Calculated properties

When SRO (SrRuO$_3$) (space group I4/mcm) is calculated with PBE, the near-Fermi-level density of states (DOS, window half-width ≈ 0.2 eV) is 0.518 states/eV per atom, the DOS spin polarization near E$_F$ is -20.84 % and the maximum site-projected spin moment is 1.054 Bohr magnetons. Measurements on SrRuO3 (Pnma) find an ordered moment of 1.4 μB (for Ru, neutron powder diffraction).

We ran mBJ on Sr$_2$CdP$_2$ (space group Ibam) and found that its average electron effective mass is 1.18 m0.

We ran PBE on GaIn$_2$AsSb$_2$ (space group P3m1) and found that its volume is 32 Å^3/atom.

When Li$_7$TaO$_6$ (space group R3) (uniaxial [0001] strain of +4.5%, laterally clamped) is calculated with LDA, the average electron effective mass is 2.09 m0.

When Ti$_3$AgS$_3$ (space group P6$_3$/mmc) is calculated with PET-MAD-S 1.6 (machine-learned potential), the lowest optical phonon frequency at Γ (imaginary shown as negative) is -64.55 cm^-1.

We ran PBEsol on Hg$_2$PBr (space group R3m) and found that its formation energy is -0.1 eV per atom.

When Fe5Pd (space group P-3m1) is calculated with revTPSS, the net magnetization is 2.3 Bohr magnetons per atom.

When LiPdGa$_2$ (space group Fm$\bar{3}$m) is calculated with PBEsol, the lowest optical phonon frequency at Γ (imaginary shown as negative) is 146.2 cm^-1.